Crystal	Symmetry	Case	Theory	Remark	Result	measured
PrPt	Pnma	-	r2SCAN+D3	-	lattice parameter a 7.384 angstrom; unit-cell parameter b 4.583 angstrom; c 5.725 angstrom	-
B1 NaI	-	-	optB88-vdW	-	lattice parameter a 6.443 angstrom	a = 6.47 Å (fcc, 298 K)
CuMnO2	C2/m	-	BLYP	-	ΔH$_{f}$ -1.37 eV per atom	-
rock-salt SrSe	-	-	r2SCAN0	-	transverse optical phonon frequency at the Γ point 139 cm⁻¹	zone-centre TO phonon = 141 cm⁻¹
spinel LiTi$_{2}$O$_{4}$	Fd$\bar{3}$m	-	r2SCAN+D4	-	calculated band-gap energy 0.00 eV	-
Ni2HfGa	Fm-3m	-	BLYP	-	lattice parameter a 6.176 angstrom	a = 6.045 Å (diffraction)
beta-Na$_{2}$S$_{2}$	-	-	RPBE	-	ΔH$_{f}$ -0.80 eV per atom	formation enthalpy = -398 kJ/mol (powder, 298.15 K, experimental value quoted from the National Bureau of Standards tables)
orthorhombic rhenium oxide (Re$_{2}$O$_{7}$)	P2$_{1}$2$_{1}$2$_{1}$	-	revPBE	it relaxed far from the starting structure	calculated smallest direct gap 2.95 eV	-
tetragonal TlInSe$_{2}$	-	-	r2SCANh	-	ΔH$_{f}$ -0.71 eV per atom	-
tetradymite-type Sb$_{2}$Te$_{2}$Se	-	-	HSEsol	-	calculated band-gap energy 0.21 eV	band gap = 0.34 eV (296 K, optical transmission)
NaCl-type TbN	-	-	vdW-DF3-opt2	-	ΔH$_{f}$ -1.89 eV per atom	formation enthalpy = -350 kJ/mol (powder, 298 K, oxide melt solution calorimetry)
orthorhombic CsSCN	Pnma	-	HSE06+D3	-	calculated band-gap energy 5.49 eV	-
cubic cerium boride (CeB$_{6}$)	Pm$\bar{3}$m	-	r2SCAN meta-GGA	-	ΔH$_{f}$ -0.58 eV per atom	formation enthalpy = -81 kcal/mol (298 K)
orthorhombic Li$_{2}$GeO$_{3}$	Cmc2$_{1}$	r²SCAN-relaxed geometry	GGA-PBEsol	on the structure from r²SCAN	ε$_{∞}$ 3.05	-
orthorhombic CrC$_{6}$O$_{6}$	Pnma	-	B3LYP	it relaxed far from the starting structure	calculated band-gap energy 5.34 eV	-
BaMnO3	P63mc	on the r2SCAN+D4 structure	HSE06 hybrid DFT	on the structure from r²SCAN+D4	ε$_{∞}$ 4.55	-
cementite (Fe$_{3}$C)	Pnma	-	AM05	-	lattice parameter a 4.928 angstrom; unit-cell parameter b 6.668 angstrom; c 4.357 angstrom	a = 5.084, b = 6.742, c = 4.514 Å (120 K, diffraction, on the paper's own axes)
ordoñezite (ZnSb$_{2}$O$_{6}$)	-	-	GGA-PBE	-	average volume per atom 11.8 A^3/atom	volume = 11.19 Å³/atom (diffraction)
rock-salt CoO	Fm-3m	-	r2SCAN meta-GGA	-	average volume per atom 9.5 A^3/atom	volume = 9.65 Å³/atom (diffraction)
hcp Mg	P63/mmc	-	rVV10	-	incompressibility 37 GPa	bulk modulus = 35.6 GPa (isothermal)
vacancy-ordered double perovskite Rb2TeBr6	Fm-3m	-	r2SCAN meta-GGA	-	average volume per atom 35.6 A^3/atom	-
monoclinic gallium bromide (GaBr$_{3}$)	P2$_{1}$/c	-	r2SCAN-L	-	lattice parameter a 9.001 angstrom; unit-cell parameter b 5.746 angstrom; c 11.199 angstrom; unit-cell angle β 107.79 °	-
La2Ti2O7	P21	-	BLYP	-	static relative permittivity 59.7	static permittivity = 50 (ceramic)
cubic ZrO$_{2}$	Fm$\bar{3}$m	-	LAK	-	average volume per atom 11.3 A^3/atom	volume = 10.99 Å³/atom (diffraction)